{"compound": "tetragonal zinc selenate", "space_group": "I41/a, no. 88", "method": "SCAN", "theoretical VBM–CBM gap [eV]": 2.7}
{"compound": "tetragonal Hg2SnPbP4", "space_group": "I-4, no. 82", "method": "PBEsol", "mean atomic volume [Å3/atom]": 26}
{"compound": "monoclinic Au2Ga2Se3S", "space_group": "Pm, no. 6", "system": "in the unit cell of Au2Al2Se3S", "method": "r2SCAN+D3(BJ)", "lowest zone-center optical phonon frequency (negative if imaginary) [cm-1]": 44.02}
{"compound": "ZrAg2Ga", "space_group": "I4/mmm", "method": "r2SCAN", "mean atomic volume [Å3/atom]": 18}
{"compound": "Pb6HgSe7", "space_group": "I4/mmm", "method": "GFN1-xTB (tight binding)", "K0 [GPa]": 90}
{"compound": "orthorhombic Ti4N", "space_group": "Cmmm, no. 65", "method": "SCAN+rVV10", "formation energy from the elements [eV per atom]": -0.9}
{"compound": "kotulskite (PdTe)", "space_group": "P63/mmc", "system": "-2.4% biaxial strain in the (10-10) plane", "method": "r2SCAN", "bulk resistivity at room temperature [μΩ-cm]": 25, "lab value": "unstrained PdTe (NiAs-type hexagonal, P63/mmc): resistivity 61.7 μΩ cm (single crystal, 300 K, four-probe resistivity)"}
{"compound": "orthorhombic TaMo5", "space_group": "Cmmm, no. 65", "system": "(001) biaxial strain, ε = +1%", "method": "r2SCAN", "mean atomic volume [Å3/atom]": 16}
{"compound": "tetragonal MgHg4S3Te2", "space_group": "I-4m2, no. 119", "method": "PBEsol", "GH [GPa]": 13.01, "Young's modulus (Voigt–Reuss–Hill average) [GPa]": 35.90, "elastic stiffness c11 [GPa]": 77.13, "elastic stiffness c12 [GPa]": 30.64, "elastic stiffness c13 [GPa]": 43.98, "elastic stiffness c33 [GPa]": 57.27}
{"compound": "tetragonal RbAgPo", "space_group": "P4/nmm, no. 129", "method": "PET-MAD-S 1.6 (machine-learned potential)", "formation energy from the elements [eV per atom]": -0.6}
{"compound": "Al3AsSb2", "space_group": "P3m1", "method": "r2SCAN", "polycrystalline shear wave velocity [km/s]": 2.952, "Debye characteristic temperature from elastic data [K]": 324.4}
{"compound": "orthorhombic MoWSi4", "space_group": "Cmmm, no. 65", "system": "in the unit cell of MoWGe4", "method": "r2SCAN", "D(E) averaged from about 0.2 eV below to about 0.2 eV above EF [states/eV per atom]": 0.082}
{"compound": "rhombohedral Si4GeSn3", "space_group": "R3m, no. 160", "system": "(0001) biaxial strain, ε = +2%", "method": "r2SCAN", "D(E) averaged from about 0.2 eV below to about 0.2 eV above EF [states/eV per atom]": 0.119, "direction-averaged in-plane stress σip (positive for tension) [GPa]": 2.330}
{"compound": "Au2SiSe3", "space_group": "Cmc21", "system": "on the lattice of Au2SiS3", "method": "HSE06+D3", "lowest zone-center optical phonon frequency (negative if imaginary) [cm-1]": 33.75}
{"compound": "Zr2TiS3H3Cl3", "space_group": "Cm", "method": "rev-vdW-DF2", "mean atomic volume [Å3/atom]": 16}
{"compound": "cubic HgMg3Se4", "space_group": "P-43m, no. 215", "method": "LAK", "formation energy from the elements [eV per atom]": -1.1}
{"compound": "trigonal NaLi2YAs2", "space_group": "P-3m1, no. 164", "method": "r2SCAN", "formation energy from the elements [eV per atom]": -1.1}
{"compound": "Ag3SO4F", "space_group": "P-43m", "system": "at 16 GPa", "method": "r2SCAN", "mean atomic volume [Å3/atom]": 12}
{"compound": "magnesium metasilicate post-perovskite", "space_group": "Cmcm, no. 63", "system": "+2% [010] uniaxial strain", "method": "WC", "theoretical VBM–CBM gap [eV]": 4.6, "lab value": "unstrained MgSiO3 (enstatite, Pbca): band gap 8.8 eV (300 K, normal-incidence specular reflectance)"}
{"compound": "monoclinic TaMn2S6", "space_group": "C2/m, no. 12", "method": "HSE12", "theoretical VBM–CBM gap [eV]": 0.0}
{"compound": "L21 Fe2MnGa", "space_group": "Fm-3m, no. 225", "method": "r2SCAN", "remark": "not the ground state", "lowest zone-center optical phonon frequency (negative if imaginary) [cm-1]": 172.6}
{"compound": "tetragonal NbCo2Ga", "space_group": "I4/mmm, no. 139", "method": "HSE06", "theoretical VBM–CBM gap [eV]": 0.0}
{"compound": "Ca2IrPdZn", "space_group": "Cm", "method": "HSE06", "D(E) averaged from about 0.4 eV below to about 0.4 eV above EF [states/eV per atom]": 0.286}
{"compound": "tetragonal Be2SnPbSb4", "space_group": "I-4, no. 82", "method": "PET-OMAD-S (machine-learned potential)", "formation energy from the elements [eV per atom]": 0.1}
{"compound": "cubic Ni2In", "space_group": "Fd-3m, no. 227", "system": "in the unit cell of Cu2In", "method": "PET-OMat-S (machine-learned potential)", "remark": "without LO-TO splitting", "top zone-centre optical mode [cm-1]": 265}
{"compound": "monoclinic SnTaNbO6", "space_group": "Cm, no. 8", "method": "r2SCAN", "electron effective mass [m_e]": 1.05}
{"compound": "cubic TiAsH", "space_group": "F-43m, no. 216", "method": "PBEsol", "theoretical VBM–CBM gap [eV]": 0.0}
{"compound": "tetragonal LaSc3N4", "space_group": "P4/mmm, no. 123", "method": "PBEsol", "elastic stiffness c33 [GPa]": 307.3, "elastic stiffness c44 [GPa]": 107.8, "νH": 0.233, "polycrystalline longitudinal sound velocity [km/s]": 7.541, "polycrystalline shear wave velocity [km/s]": 4.451, "Debye characteristic temperature from elastic data [K]": 622.6}
{"compound": "orthorhombic In4AlP4Sb", "space_group": "Imm2, no. 44", "system": "+1.5% [010] uniaxial strain", "method": "r2SCAN", "remark": "without LO-TO splitting", "top zone-centre optical mode [cm-1]": 388}
{"compound": "triclinic MgGa2S3Te", "space_group": "P1, no. 1", "method": "rMS-RPBEl", "theoretical VBM–CBM gap [eV]": 2.4}
{"compound": "tetragonal In2GaAsSb2", "space_group": "I-4m2, no. 119", "method": "r2SCAN-L", "mean atomic volume [Å3/atom]": 31}
{"compound": "hexagonal Zr5MoC2N4", "space_group": "P-6m2, no. 187", "method": "PBEsol+DMFT", "maximum dynamically screened moment of a d shell in the paramagnetic state [Bohr magnetons]": 0.183, "largest unscreened (instantaneous) d-shell local moment [Bohr magnetons]": 1.675, "quasiparticle mass renormalisation": 1.072}